How well do first-principles methods describe Na2SnO3 (C2/c)?

### Band gap
| source | value | notes |
|---|---|---|
| WC | 2.65 eV | calculated |
| GW (G0W0@r2SCAN) | 5.28 eV | calculated |
| r2SCAN+D3(BJ) | 3.36 eV | calculated |
| DFT-HSE06 | 4.39 eV | calculated |
| PW91 | 2.77 eV | calculated |
| G0W0 with spin-orbit coupling | 5.28 eV | calculated |
| DFT-r2SCAN | 3.42 eV | calculated |
| DFT-PBEsol | 2.68 eV | calculated |
| r2SCAN+rVV10 | 3.45 eV | calculated |
| measured | 4.2 eV | powder, diffuse reflectance at room temperature |